First-principles data

DFT-r2SCAN run on Sr3CdB8S16 [P2, monoclinic] finished: incompressibility = 48 GPa
DFT-r2SCAN run on Fe3B4(010) surface [Immm, orthorhombic], slab: large finished: H adsorption energy (r2SCAN) = -0.01 eV
DFT-HSE06 run on Cd15Ga16SnO16N16 [P1] finished: bandgap calculated with spin–orbit coupling (SOC) = 1.13 eV, calculated density = 6.54 g/cc, formation energy with respect to competing phases = 131 meV per atom
DFT-r2SCAN run on CaSc2O4 [Cmcm] finished: formation energy from the elements = -3.69 eV per atom
DFT-HSE06 run on Gd13Sc3O24 [R-3, rhombohedral] finished: calculated minimum direct band gap = 5.22 eV, bandgap calculated with spin–orbit coupling (SOC) = 5.19 eV
DFT-r2SCAN run on Cu16Mg7PdSi8Se24S8(11-1) surface [Cm, monoclinic] finished: surface energy γ = 0.49 J m⁻²
DFT-HSE06 run on Ca3CdO4 [Cmmm] finished: calculated band-gap energy = 4.19 eV
DFT-HSE06 run on HfGe2Si [I-42d] finished: total magnetic moment per atom = 0.00 μB/atom
HSE06+D3 run on Na2CdSiSe4 [I-42m, tetragonal] finished: V/N = 26.6 Å³/atom
DFT-HSE06 run on Ca3SiO5 (tricalcium silicate) [R3m, rhombohedral] finished: calculated band-gap energy = 5.06 eV
DFT-r2SCAN run on Cu2MgTiO4 [C2/c] finished: incompressibility = 147 GPa
DFT-r2SCAN run on VSbO5 [Pnna, orthorhombic], neutral vacant oxygen site (Va_O) finished: total magnetic moment change ΔM upon vacancy formation = 0.00 Bohr magnetons
r²SCAN0 run on Y2Mo3O12 (yttrium molybdate) [R-3c, rhombohedral] finished: V/N = 21.4 Å³/atom; vs experimental value: Y2Mo3O12 (P-421m): volume 16.54 Å³/atom (293 K, diffraction)
DFT-r2SCAN run on Na2NbIO7 [Imma, orthorhombic] finished: calculated band-gap energy = 2.97 eV
DFT-r2SCAN run on Be27PoS26(01-12) surface [P3m1, trigonal] (remark: may be polar) finished: surface energy γ = 0.85 J m⁻²
DFT-r2SCAN run on CoNiAs2 [Pmma] finished: incompressibility = 141 GPa
DFT-r2SCAN run on Mg2As2O7 (magnesium pyroarsenate) [P2_1/c, monoclinic], (110) surface finished: surface energy γ = 0.74 J m⁻²
DFT-r2SCAN run on Cs20Li2Cu8GeNb8MoTe40 [C2, monoclinic] finished: shear modulus = 5 GPa, Young modulus = 14 GPa
DFT-r2SCAN run on YZrNi2(110) surface [Amm2, orthorhombic], no spin finished: surface energy γ = 1.39 J m⁻²
rev-vdW-DF2 run on Bi2SeS2 [P321, trigonal] finished: total magnetic moment per atom = 0.00 μB/atom
DFT-r2SCAN run on Y2GaSn [P2_1/m, monoclinic] finished: V/N = 25.7 Å³/atom
r²SCAN+rVV10 run on rhombohedral antimony(III) telluride [R-3m, rhombohedral] finished: calculated density = 6.33 g/cc, formation energy with respect to competing phases = -36 meV per atom, cohesive energy (E_coh) = 2.75 eV per atom; vs experimental value: density 6.5 g/cm³ (300 K), cohesive energy 2.53 eV per atom (heats of formation)
DFT-r2SCAN run on Li6HgSi3Te2S8 [C2, monoclinic] finished: total magnetic moment per atom = 0.00 μB/atom
DFT-r2SCAN run on MgMo2O7 (magnesium dimolybdate) [P2_1/c, monoclinic] finished: formation energy from the elements = -2.32 eV per atom
r²SCAN+rVV10 run on Li3Cd20VSe24 [R3, rhombohedral] finished: incompressibility = 44 GPa
r²SCAN+rVV10 run on Ti6Sn4W3MoO32 [P1, triclinic] finished: calculated density = 6.15 g/cc, formation energy with respect to competing phases = 20 meV per atom, cohesive energy (E_coh) = 6.20 eV per atom
r²SCAN+rVV10 run on TlSe-type InGaTe2(310) surface [I4/mcm, tetragonal] finished: surface energy γ = 0.35 J m⁻²
DFT-r2SCAN run on ThSiN [R-3m, rhombohedral] finished: shear modulus = 61 GPa, Young modulus = 153 GPa
DFT-r2SCAN run on YHf2(0001) surface [P6/mmm, hexagonal] finished: surface energy γ = 1.65 J m⁻²
DFT-r2SCAN run on Ca2YAu3 [Cmmm] finished: calculated density = 9.03 g/cc, formation energy with respect to competing phases = 29 meV per atom, cohesive energy (E_coh) = 3.95 eV per atom, N(E_F) = 0.58 per eV per atom
r²SCAN+rVV10 run on AuI [Cmcm], (001) surface (remark: perhaps lowered by a distortion) finished: surface energy γ = 0.25 J m⁻²
RPBE run on Hf2TaMoC4 [P63/mmc], (10-10) surface finished: RPBE-calculated hydrogen adsorption energy ΔE_H* = -0.67 eV, RPBE-calculated nitrogen adsorption energy ΔE_N* = -0.88 eV, RPBE adsorption energy of H relative to that of N = 0.21 eV